Simulation summary

| compound | symmetry | system | method | calculated band gap [eV] | lab value |
|---|---|---|---|---|---|
| Ti8CN3 | Cmmm | - | DFT (r2SCAN) | 0.00 | - |
| BeZnO2 (110) surface | I-42d | 6.0 Å thick film | DFT-LDA | 2.71 | - |
| HfTiO4 | P21212 | (010) surface, 10.2 Å film | HSEsol | 4.46 | HfTiO4 (orthorhombic, Pbcn): optical gap = 3.42 eV (film, annealed, indirect allowed transition, XPS Hf:Ti 0.38:0.62, optical absorption) |
| TiSe | P63/mmc | (10-10) surface, 11.6 Å film | DFT-LDA | 0.00 | - |
| ordered Al0.5Ga1.5O3 | Cm | - | HSE06@PBE | 4.48 | Al0.5Ga1.5O3 (alloy, monoclinic beta, C2/m): band gap = 5.15 eV (film, XPS energy loss onset) |
| H4MgCdO4 | C2/m | - | HSE06@PBE | 4.07 | - |
| β-BiF3 | - | - | HSE06@PBE | 6.58 | - |
| KScO2 (11-20) surface | R-3m | 9.6 Å thick film | DFT (PBE) | 2.75 | - |
| LiMgAs (100) surface | P4/nmm | 11.8 Å thick film | hybrid DFT (HSE06) | 0.24 | - |
| HfTiMo2C4 (010) surface | C2/m | 7.8 Å thick film | DFT (PBE) | 0.00 | - |
| PdPtS2 | - | (100) film, thickness ≈ 9 Å, indexed as {101} in the underlying tetragonal cell, Te substituted for the outermost S | DFT-LDA | 0.00 | - |
| CaI2 (001) surface | Pnnm | 6.8 Å thick film | DFT (r2SCAN) | 3.93 | bulk CaI2 (P-3m1): band gap = 6.0 eV |
| Ga2Se3 | - | (010) film, thickness ~12 Å, S replacing the outermost Se atoms | HSE06@PBE | 2.18 | - |
| Na4AgCl3Br2 | Immm | - | DFT (PBEsol) | 2.62 | - |
| millerite (NiS) | R3m | - | DFT (r2SCAN) | 0.00 | NiS (hexagonal NiAs-type, low-temperature phase, P63/mmc): band gap = 0.15 eV (single crystal, optical reflectivity) |
| monoclinic Cr5Te8 | - | - | DFT (PBE) | 0.00 | - |